Experiment gives TiBaO3 (P4mm) at ambient pressure a band gap of 3.2 eV.
Q: What does HSE give for orthorhombic TiBaO3 (at 2.5 GPa)?
A: The computed electronic band gap is 3.44 eV.

Task: estimate the PBE0 result for tetragonal Ti4CaSrBa2O12 (space group I4/mmm) (-1% biaxial strain in the (110) plane).
Answer: computed electronic band gap 4.13 eV

Task: estimate the PET-OMat-S (machine-learned potential) result for Mg3Zn3Ga4N8 (space group C2).
Answer: atomic volume 12.2 Å³/atom

Q: What does LDA give for Y2ScBN4 (space group Cm)?
A: The hole effective mass (harmonic mean over directions) is 1.617 m_0.

Task: estimate the r²SCAN result for cubic vanadium cobalt silicide (VCoSi) (space group F-43m) (+1% biaxial strain in the (001) plane).
Answer: computed E_g^dir 1.283 eV

Q: What does LDA give for trigonal magnesium cadmium selenide (MgCd2Se3) (space group P3m1)?
A: The computed electronic band gap is 0.83 eV.

Task: estimate the r²SCAN result for tetragonal ScNa3F2I4 (space group I4/mmm) (remark: doubtful).
Answer: CBM effective mass 2.93 m_0

Q: What does GGA-PBEsol give for Co5Pd (space group R32)?
A: The computed electronic band gap is 0.00 eV.

Task: estimate the LDA result for hexagonal AsTe (space group P63/mmc) (started as wurtzite) (remark: doubtful).
Answer: D(E) averaged from about 0.2 eV below to about 0.2 eV above E_F 0.604 states/eV per atom

Q: What does PET-MAD-S 1.6 (machine-learned potential) give for hexagonal zirconium tantalum niobium nitride (ZrTaNb2N4) (space group P-6m2) (-3% uniaxial strain along [0001])?
A: The atomic volume is 10.8 Å³/atom.

Task: estimate the SCAN result for Sc2MgTl (space group Fm-3m).
Answer: computed electronic band gap 0.00 eV

In experiments on unstrained Bi2Se3 (quintuple-layer structure, R-3m), the band gap is 0.3 eV (ARPES).
Task: estimate the HSEsol result for Bi2Se3 (space group Pnma) (-3% biaxial strain in the (010) plane).
Answer: computed E_g^dir 1.149 eV